Computed values

Q: What does PET-OMat-S (machine-learned potential) give for full-Heusler Co₂FeSi?
A: The G_Hill is 66.03 GPa, the Young's modulus (Voigt–Reuss–Hill average) is 177.1 GPa, the C11 is 221.0 GPa, the C12 is 167.7 GPa, the C44 is 119.1 GPa and the ν_VRH is 0.341.

Q: What does PET-OMat-S (machine-learned potential) give for NbWSi₄ (niobium tungsten silicide) (C2/m) (biaxially strained by +2.25% in the (100) plane)?
A: The elastic strain energy is 18.73 meV/atom and the mean in-plane normal stress in the tension-positive convention is 8.604 GPa.

Task: estimate the r2SCAN meta-GGA result for zinc-blende CdS (F-43m) (+3% uniaxial strain along [001]).
Answer: mean atomic volume 25.6 Å3/atom
Experiment gives unstrained CdS (F-43m) a volume of 24.81 Å³/atom (diffraction).

Q: What does SevenNet-0 (machine-learned potential) give for KVS₂ (potassium vanadium sulfide) (R3m)?
A: The C44 is 24.59 GPa, the ν_VRH is 0.309, the polycrystalline longitudinal elastic wave velocity vl is 5.128 km s⁻¹, the aggregate shear-wave velocity VS is 2.698 km s⁻¹ and the Debye temperature from elastic constants is 326.4 K.

Task: estimate the DFT (PBEsol) result for intermetallic RuIrNi (I4mm).
Answer: ρλ perpendicular to the c-axis 4.136 10⁻¹⁶ Ω m² and ρλ product along [001] 6.630 10⁻¹⁶ Ω m²

Q: What does MACE-MPA-0 (machine-learned potential) give for Sr2AsVO6 (P4/mmm)?
A: The lowest zone-center optical phonon frequency (negative if imaginary) is -68.48 1/cm.

Task: estimate the WC result for C₈SiTi₇ (P3m1).
Answer: calculated band-gap energy 0.00 eV

Task: estimate the PW91 result for Bi₅Sb₃ (bismuth antimonide) (R3m).
Answer: G_Hill 16.51 GPa, Young's modulus (Voigt–Reuss–Hill average) 42.40 GPa, C11 74.76 GPa, C12 25.71 GPa, C13 20.63 GPa and C33 34.44 GPa

Task: estimate the r2SCAN meta-GGA result for ordered Ba₀.₅Sr₀.₅Hf₀.₅Ti₀.₅O₃ (Cm) (+2% axial strain along [001] at fixed cross-section).
Answer: CBM effective mass 0.73 m₀

Task: estimate the SCC-DFTB (tight binding) result for 4H hexagonal Ag ([0001], [112̄0] shear strain component = +3%) (remark: doubtful: the differences between the cells may be largely numerical noise or rounding).
Answer: density of states within about 0.2 eV of the Fermi energy 0.343 states/eV per atom

Q: What does DFT (PBEsol) give for AgInTe₂ (silver indium telluride) (R3m) (remark: doubtful)?
A: The Fermi velocity averaged over the Fermi surface is 3.571 10⁵ m/s.

Q: What does r2SCAN+rVV10 give for Cr₃Fe₃Ge₂ (chromium iron germanide) (Amm2) (remark: doubtful: it includes the strain energy of another functional's geometry)?
A: The formation energy from the elements is 0.14 eV/atom.

Task: estimate the rev-vdW-DF2 result for Ni₂SbTe₂ (P6₃/mmc).
Answer: mean atomic volume 20.9 Å3/atom
In the lab, it shows a volume of 20.63 Å³/atom (diffraction).

Task: estimate the DFT (PBE) result for La₂FeGaO₆ (lanthanum iron gallium oxide) (R3̄) (at the lattice parameters of La₂FeAlO₆).
Answer: maximum local spin moment 3.748 μB

Q: What does PBE+U give for Ba₃SnTi₂O₉ (barium tin titanium oxide) (P4/mmm)?
A: The hole effective mass (harmonic mean over directions) is 1.174 m₀.

Task: estimate the DFT (PBEsol) result for C49 Si₂Zr (biaxially strained by +1% in the (001) plane).
Answer: density of states within about 0.2 eV of the Fermi energy 0.239 states/eV per atom, elastic strain energy 2.647 meV/atom and mean in-plane normal stress in the tension-positive convention 2.468 GPa

Q: What does DFT (PBEsol) give for BiCK₂O₇P (P2₁/m) (+4.5% axial strain along [100] at fixed cross-section)?
A: The average distance from each atom to its closest neighbor is 1.709 angstrom, the shortest bond length from C to its first coordination sphere is 1.250 angstrom and the maximum first-shell bond length around carbon is 1.330 angstrom.

Task: estimate the DFT (PBE) result for FeCo2Au4 (R-3m).
Answer: magnetic moment 0.93 μB/atom

Q: What does Stillinger-Weber (force field) give for Cd₃S₂Se (P3m1) (ε_biax = -3% in the (0001) plane, all other strains zero) (remark: without LO-TO splitting)?
A: The ω_max(Γ) is 391 1/cm.

Task: estimate the DFT (PBE) result for ordered Ga₀.₅Al₀.₅N (P3m1) (ε_biax = +1% in the (0001) plane, all other strains zero) (remark: doubtful: it includes the strain energy of another functional's geometry).
Answer: elastic strain energy -4.471 meV/atom

Task: estimate the rigid-ion Morse (force field) result for ordered Mg₀.₅Zn₀.₅GeO₃ (R3).
Answer: C44 59.95 GPa, ν_VRH 0.295, polycrystalline longitudinal elastic wave velocity vl 7.432 km s⁻¹, aggregate shear-wave velocity VS 4.004 km s⁻¹ and Debye temperature from elastic constants 621.3 K

Task: estimate the GFN1-xTB (tight binding) result for ordered W₀.₅Mo₀.₅S₂ (R3m) (+2% [112̄0] uniaxial strain) (remark: doubtful: it relaxed to a cell whose proportions differ from the given one's by over 8%).
Answer: CBM effective mass 0.83 m₀

Task: estimate the WC result for ordered W₀.₄Mo₀.₆N (P6̄m2) (biaxially strained by +1.6% in the (0001) plane) (remark: doubtful).
Answer: density of states within about 0.2 eV of the Fermi energy 0.589 states/eV per atom

Q: What does WC give for WC-type CV?
A: The density of states at the Fermi level is 1.094 states/eV per atom and the Fermi velocity averaged over the Fermi surface is 2.656 10⁵ m/s.

Task: estimate the DFT (PBE) result for Cd2B2O5 (P-1).
Answer: lattice parameter a 3.525 angstrom, b lattice parameter 6.466 angstrom, cell parameter along the c axis 10.07 angstrom, theoretical density 4.915 g/cm3, average distance from each atom to its closest neighbor 1.567 angstrom and shortest bond length from Cd to its first coordination sphere 2.223 angstrom
As measured, it has a = 3.449, b = 6.36, c = 9.95 Å (X-ray structure determination, on the paper's own axes).

Q: What does r2SCAN meta-GGA give for Mn₂Zr₂O₇ (manganese zirconium oxide) (Ima2)?
A: The magnetic moment is 0.73 μB/atom.

Task: estimate the DFT (PBE) result for Ta₂NbCrN₄ (tantalum niobium chromium nitride) (P3m1) (ε_biax = +3.6% in the (0001) plane, all other strains zero) (remark: doubtful).
Answer: average distance from each atom to its closest neighbor 1.980 angstrom, shortest bond length from N to its first coordination sphere 1.911 angstrom and maximum first-shell bond length around nitrogen 2.295 angstrom

Task: estimate the r2SCAN meta-GGA result for C (Fd-3m) (-1.5% biaxial strain in the (001) plane).
Answer: CBM effective mass 0.38 m₀
Measurements on unstrained C (diamond, Fd-3m) find an electron mass of 0.386 m_e (single crystal, conductivity, time-resolved cyclotron resonance).

Q: What does AM05+SOC give for hcp Ir (P6₃/mmc) (biaxially strained by +2% in the (0001) plane) (remark: doubtful)?
A: The Fermi velocity averaged over the Fermi surface is 4.377 10⁵ m/s.

Task: estimate the PBE+D3(BJ) result for ordered WSe₁.₇₅Te₀.₂₅ (Pm) (biaxially strained by +0.8% in the (001) plane).
Answer: mean atomic volume 20.7 Å3/atom

Q: What does DFT (PBE) give for intermetallic AgIn (R3̄m)?
A: The mean atomic volume is 21.5 Å3/atom.

Q: What does DFT (PBEsol) give for A15 AuTa₃?
A: The density of states within about 0.2 eV of the Fermi energy is 1.472 states/eV per atom.